First-principles data

## Ga2InN3 (space group R3, No. 146), ε_biax = -2.4% in the (0001) plane
DFT-PBE results
mean electron effective mass: 0.09 electron masses

## SnCoFeMn (space group F-43m, No. 216), uniaxially strained by -0.75% along [110]
DFT-PBEsol results
density of states within about 0.2 eV of the Fermi level: 0.801 states/eV per atom
mean Fermi velocity: 1.584 10⁵ m/s
spin polarisation near the Fermi level: 70.55 %
largest spin moment on one atom: 2.819 μB
energy relative to the unstrained cell: 0.508 meV/atom
uniaxial stress, positive in tension: -1.638 GPa

## ordered In0.75Ga0.25N (space group Pm, No. 6), ε_biax = +2% in the (010) plane
GFN1-xTB (tight binding) results
volume: 16.4 Å³ per atom

## cubic Laves phase Ir2Sc
DFT-PBE results
formation energy: -0.73 eV per atom
experimental value: formation enthalpy -199 kJ/mol, or -0.687 eV per atom (by direct synthesis calorimetry)

## antifluorite Li2O, ε_biax = -2% in the (111) plane
DFT (r2SCAN) results
volume: 7.7 Å³ per atom
experimental value: unstrained Li2O (Fm-3m): volume 8.22 Å³/atom (diffraction)

## VWS2Se2 (space group P-6m2, No. 187)
DFT-PBE results
net magnetic moment: 0.14 μB per atom

## cubic ZrC
SCAN results
volume: 13.0 Å³ per atom
experimental value: volume 12.98 Å³/atom (298 K, diffraction)

## Zr3O (space group R-3c, No. 167)
PET-MAD-S 1.6 (machine-learned potential) results
volume: 18.0 Å³ per atom
experimental value: volume 17.83 Å³/atom (diffraction)

## WZnO4 (space group I41/a, No. 88)
rVV10 results
computed band gap: 1.96 eV

## Ge5Si9 (space group R3m, No. 160), ε_biax = -1.5% in the (0001) plane
Tersoff (force field) results
energy relative to the unstrained cell: 6.143 meV/atom
mean in-plane stress, positive in tension: -3.197 GPa

## ScLaSi2O7 (space group C2, No. 5)
DFT (r2SCAN) results
volume: 12.8 Å³ per atom

## Al2Ga2InAs5 (space group I-4m2, No. 119), ε_biax = +3% in the (001) plane
DFT-PBEsol results
lattice constant a: 4.191 Å
lattice constant c: 27.88 Å
density: 4.632 g/cm³
mean distance to the nearest neighbour: 2.503 Å
shortest distance from Ga to its first shell of neighbours: 2.489 Å
longest distance from Ga to its first shell of neighbours: 2.498 Å

## cubic perovskite ZrBaO3, starting from the R3m structure
DFT-PBEsol results
formation energy: -3.40 eV per atom
experimental value: formation enthalpy -423.2 kcal/mol, or -3.67 eV/atom (298 K)

## FeNi (space group R-3m, No. 166)
DFT-PBE results
remark: doubtful
mean Fermi velocity: 3.444 10⁵ m/s

## Au3Ag4In5 (space group P3m1), -1% biaxial strain in the (0001) plane
PBE+D3(BJ) results
density of states within about 0.4 eV of the Fermi level: 0.333 states/eV per atom
energy relative to the unstrained cell: 1.735 meV/atom
mean in-plane stress, positive in tension: -1.348 GPa

## C40 VSi2 (space group P6422)
DFT-PBE results
transverse speed of sound in a polycrystal: 5.654 km/s
elastic Debye temperature: 792.5 K
experimental value: transverse speed of sound 5.54 km/s (by ultrasonic measurement), Debye temperature 665 K (calorimetric, low-temperature specific heat)